Formula; Space group; System; Functional; Remark; Result; measured
intermetallic MgFePd6; P4/mmm, No. 123; -; DFT-HSE06; -; calculated band-gap energy 0.00 eV; -
intermetallic Ti3VMo4Pd4; Amm2, No. 38; -; DFT-PBEsol; -; "density of states within about 0.4 eV of the Fermi energy 0.683 states/eV per atom; ΔE vs. I4mm order -0.048 meV/atom"; -
intermetallic Zr8Ru3Pd; P4/mmm, No. 123; -; PET-OMat-S (machine-learned potential); -; "stiffness matrix element C44 51.26 GPa; VRH Poisson's ratio 0.318; aggregate compressional wave velocity V_P 4.956 km s⁻¹; v_t (polycrystal) 2.563 km s⁻¹; elastic Debye temperature θ_D 317.7 K"; -
Al3As2P; I-4m2, No. 119; -; GFN1-xTB (tight binding); -; min. optical phonon freq. at Γ (imag. as negative) 62.66 cm-1; -
intermetallic Ni2Co7; Immm, No. 71; -; optPBE-vdW; -; magnetization M 1.39 μ_B/atom; -
Ga4Al3N7; R3m; -; HSEsol; -; average electron effective mass 0.35 m₀; -
lithium thallium gallium selenide Li2TlGaSe4; Ama2, No. 40; -; CAM-B3LYP; doubtful: it includes the strain energy of another functional's geometry; ΔE vs. I-4 order 40.99 meV/atom; -
epsilon-Fe; -; -; r2SCAN+rVV10; -; "density of states within about 0.2 eV of the Fermi energy 1.125 states/eV per atom; average v_F 3.794 10⁵ m/s"; -
ordered MgHf0.5Zr0.5N2; P2/m, No. 10; (001) plane strained biaxially by -2%; DFT-r2SCAN; -; average electron effective mass 0.35 m₀; -
chromium zinc selenide CrZn3Se4; P-43m, No. 215; magnetic ordering: ferromagnetic; DFT-r2SCAN; -; "density of states within about 0.4 eV of the Fermi energy 0.432 states/eV per atom; near-E_F spin polarization 100 %; largest atomic spin magnetic moment 3.644 μ_B"; -
Pb3Se5TeZn3; P3m1, No. 156; -; DFT-HSE06; -; formation energy from the elements -0.55 eV/atom; -
barium copper selenide BaCu2Se2; Pnma, No. 62; (001) plane strained biaxially by +2.4%; MACE-MPA-0 (machine-learned potential); -; atomic volume 23.1 A^3/atom; unstrained BaCu2Se2 (Pnma): volume = 21.78 Å³/atom (diffraction)
AgCuMgSe2SiTe2; C2, No. 5; -; DFT-r2SCAN; -; formation energy from the elements -0.46 eV/atom; -
CSe8Si3; C2, No. 5; -; WC; -; calculated E_g (direct) 1.666 eV; -
hafnium platinum selenide HfPt2Se6; C2/m, No. 12; -; PBEsol+SOC; -; calculated E_g (direct) 0.626 eV; -
Nb11Mo; Cmmm; -; PET-OMat-S (machine-learned potential); -; atomic volume 18.1 A^3/atom; -